{"formula": "zinc-blende CdS", "sg": "F-43m", "case": "-3.6% biaxial strain in the (001) plane, other dimensions held", "xc": "PBE", "orientationally averaged effective hole mass (harmonic average) [mₑ]": 0.298, "energy difference ΔE with respect to the unstrained lattice [meV per atom]": 26.74, "mean in-plane stress σ∥ (positive = tensile) [GPa]": -4.795, "observed": "unstrained CdS (wurtzite, P63mc): hole mass = 0.8 m_e"}
{"formula": "rock-salt BaTe", "sg": "Fm-3m", "xc": "rSCAN", "calculated minimum vertical band gap [eV]": 2.299}
{"formula": "fluorite CdF2", "sg": "Fm-3m", "case": "-2% uniaxial strain along [001]", "xc": "HSE06@PBE", "calculated minimum vertical band gap [eV]": 5.631, "observed": "unstrained CdF2 (Fm-3m): smallest direct gap = 8.4 eV"}
{"formula": "LiZr", "sg": "No. 221", "xc": "r2SCAN", "calculated bandgap energy [eV]": 0.0}
{"formula": "L12-ordered AgAu3", "xc": "LDA", "V/N [Å^3/atom]": 16}
{"formula": "AlB2-type TaB2", "sg": "P6/mmm", "case": "-3% biaxial strain in the (11-20) plane, other dimensions held", "xc": "LDA", "density of electronic states g(E) within roughly 0.2 eV on either side of the Fermi level [states/eV per atom]": 0.286, "Fermi-surface average of vF [10⁵ m/s]": 9.633, "intraband plasma frequency ωp (isotropic average) [eV]": 9.531, "product of resistivity and electron mean free path, averaged over directions [10⁻¹⁶ Ω m²]": 5.701}
{"formula": "alpha-AlLiO2", "sg": "No. 166", "case": "biaxially strained by +0.8% in the (11-20) plane", "xc": "PBE", "energy difference ΔE with respect to the unstrained lattice [meV per atom]": 1.080, "mean in-plane stress σ∥ (positive = tensile) [GPa]": 2.577}
{"formula": "B2 IrLu", "sg": "No. 221", "xc": "PET-OMAD-S (machine-learned potential)", "V/N [Å^3/atom]": 18, "observed": "volume = 18.50 Å³/atom (diffraction)"}